r2SCAN+rVV10, from the Fermi surface run on Sr4Ga3GeN2 in Pm finished: mean free-carrier plasma frequency ωpl = 2.49 eV
r2SCAN+rVV10, from the Fermi surface run on CuAg3Al9 in I4mm finished: mean free-carrier plasma frequency ωpl = 7.06 eV
r2SCAN, from the Fermi surface run on ZrTe2Se in P21/m finished: mean free-carrier plasma frequency ωpl = 2.15 eV
a sum over the Fermi surface (r2SCAN on LDA's structure, without spin-orbit coupling) run on Cs2PdSn6 in P-62m finished: mean free-carrier plasma frequency ωpl = 3.03 eV, minimum plasma frequency over all directions = 1.08 eV, maximum plasma frequency over all directions = 5.01 eV, root mean square Fermi velocity = 3.88 10⁵ m/s, ρλ product = 27.9 10⁻¹⁶ Ω m², ρ × λ (best axis) = 11.9 10⁻¹⁶ Ω m²
r2SCAN, from the Fermi surface run on Y4BCF4 in P-3m1 finished: mean free-carrier plasma frequency ωpl = 2.62 eV
r2SCAN+rVV10, from the Fermi surface run on Li2IrPt in R-3m finished: mean free-carrier plasma frequency ωpl = 6.83 eV
r2SCAN, from the Fermi surface run on half-Heusler TiRuSb finished: mean free-carrier plasma frequency ωpl = 3.46 eV
r2SCAN+rVV10, from the Fermi surface run on NaSr2Ni3N3 in Pmmm finished: mean free-carrier plasma frequency ωpl = 4.79 eV
r2SCAN, from the Fermi surface run on Ta2CSe2 in R-3m finished: mean free-carrier plasma frequency ωpl = 2.01 eV
r2SCAN+rVV10, from the Fermi surface run on moncheite (PtTe2) finished: mean free-carrier plasma frequency ωpl = 4.08 eV [measured: plasma energy = 3.43 eV (in the basal plane, 10 K, Drude-Lorentz fit to infrared conductivity)]
r2SCAN, from the Fermi surface run on Mn3GaB in Pm-3m finished: mean free-carrier plasma frequency ωpl = 4.64 eV
r2SCAN, from the Fermi surface run on 1T-TaSe2 finished: mean free-carrier plasma frequency ωpl = 4.55 eV [measured: TaSe2 (P63/mmc): plasma energy = 0.746 eV (along c, from the spectral weight below 2,000 cm⁻¹, by infrared reflectivity, on a single crystal)]
r2SCAN+rVV10, from the Fermi surface run on In4Sn in R-3m finished: mean free-carrier plasma frequency ωpl = 8.19 eV
PBEsol, from the Fermi surface run on TiNi3P2 in Pmn2_1 finished: mean free-carrier plasma frequency ωpl = 2.84 eV
r2SCAN, from the Fermi surface run on Ti2TcH2 in I4/mmm finished: mean free-carrier plasma frequency ωpl = 4.37 eV
r2SCAN, from the Fermi surface run on La4As3Te in Cmmm finished: mean free-carrier plasma frequency ωpl = 3.22 eV